LiAgO (F-43m, no. 216) / GGA-PBEsol / volume 12.5 Å3/atom
SrPbSO6 (P312, no. 149) / HISS+SOC (remark: without LO-TO splitting) / maximum zone-center phonon frequency (no LO-TO splitting) 797 1/cm
Ba3MgO4 (P6_3/mmc, no. 194) / PBEsol+D3 / harmonic mean of the directional hole effective masses 0.765 m₀
2H-SiC, +0.8% (11-20) biaxial strain / GFN1-xTB (tight binding) / volume 11.5 Å3/atom; vs observed: unstrained SiC (P63mc): volume 10.34 Å³/atom (diffraction)
NaLi2Zr3Rh3Sn3 (Imm2, no. 44), pressurized to 12 GPa / PET-MAD-S 1.6+D3(BJ) (machine-learned potential) / volume 15.6 Å3/atom
Fe3Al (Fm-3m), +2% biaxial strain in the (001) plane, other dimensions held / MEAM (force field) / ΔE vs. the undeformed cell 9.447 meV atom⁻¹ / direction-averaged in-plane stress σip (positive for tension) 6.051 GPa
α-Bi2SeO5 (Aem2) / r2SCAN+D3(BJ) / volume 15.8 Å3/atom; vs observed: volume 15.91 Å³/atom (293 K, diffraction)
Zr3C2Si (P6_3/mmc, no. 194) / r²SCAN / volume 15.2 Å3/atom
YScAl2N4 (R3m, no. 160), -0.8% (10-10) biaxial strain / PBEsol on HSE06 bands+SOC / isotropic average of the electron mobility at room temperature 357.5 cm²/(V s) / mean μe in the strained plane at room temperature 355.4 cm²/(V s) / 300 K electron mobility, perpendicular to the plane of strain 361.8 cm²/(V s) / hole mobility μh at room temperature (averaged over directions) 312.9 cm²/(V s) / average hole drift mobility in the plane of strain at room temperature 369.7 cm²/(V s) / hole mobility μh normal to the plane of strain at room temperature 199.1 cm²/(V s)
Ga3AlNAs3 (Pmm2, no. 25) / PET-OMat-S (machine-learned potential) / formation energy per atom -0.22 eV per atom
K2PdS3 (C2/m, no. 12) / GGA-PBEsol (remark: doubtful) / me* 2.38 m₀
YGa2 (Cmcm, no. 63), at the lattice parameters of ScGa2 / BEEF-vdW / calculated VBM–CBM gap 0.00 eV; vs observed: unstrained YGa2 (C32, P6/mmm): band gap 0 eV (a metal, no gap)